Simulation summary

orthorhombic silver(I) sulfide (Ag2S) [#63], -1.5% isotropic strain within the (001) plane
functional: RPBE
volume per atom: 22.9 A^3/atom
measured: unstrained Ag2S (P21/c): volume = 18.95 Å³/atom (diffraction)

La2SO6 [C2/c], +1.6% biaxial strain in the (010) plane
functional: DFT-PBE
E(ε) − E(0): 2.940 meV per atom
mean in-plane stress σ_∥ (positive = tensile): 2.299 GPa